Computed values

[MACE-MPA-0 (machine-learned potential)] PtCo3Pd intermetallic (#44): volume per atom = 13.0 Å³/atom
[r²SCAN] cubic double perovskite Sr2CrTaO6, AFM stacking of FM (111) layers: volume per atom = 12.3 Å³/atom
[BLYP] ZrCoPtAl intermetallic (#216): volume per atom = 16.4 Å³/atom
[r2SCAN+D3(BJ)] niobium tungsten zirconium sulfide (NbWZr2S8) (#156), 1.5 GPa: volume per atom = 19.8 Å³/atom
[HSE06] lanthanum ruthenium lead silicide (LaRuPbSi) (#11), -1% uniaxial deformation along [010]: volume per atom = 22.0 Å³/atom
[PBEsol] In2Ga5P6Sb (R3m), +1.5% biaxial strain in the (0001) plane: volume per atom = 23.2 Å³/atom
[r²SCAN] potassium cobalt oxide (K4Co7O16) (#4): volume per atom = 12.3 Å³/atom
[r²SCAN] FeCu3Ni3 (I4mm): volume per atom = 11.1 Å³/atom
[PBEsol] magnesium copper titanium telluride (MgCu2TiTe4) (#82): volume per atom = 28.0 Å³/atom
[BLYP] B2 CoGa (Pm-3m), +3.6% uniaxial strain along [001]: volume per atom = 12.5 Å³/atom; vs expt.: unstrained CoGa (Pm-3m): volume = 11.98 Å³/atom (diffraction)
[r²SCAN] Co4P4Se3S (R3), +1% biaxial strain in the (11-20) plane: volume per atom = 14.4 Å³/atom
[r²SCAN] lutetium gallium aluminum phosphide (LuGa2Al4P7) (#44), 2 GPa: volume per atom = 21.1 Å³/atom
[PBEsol] lanthanum indium silicide (La2InSi2) (#12): volume per atom = 24.8 Å³/atom
[LDA] copper zinc oxide (Cu2ZnO4) (#88): volume per atom = 9.2 Å³/atom
[SevenNet-0 (machine-learned potential)] Cr8Al intermetallic (#12): volume per atom = 12.0 Å³/atom
[PBEsol] Mo6Co intermetallic (#166), 1.5 GPa: volume per atom = 14.7 Å³/atom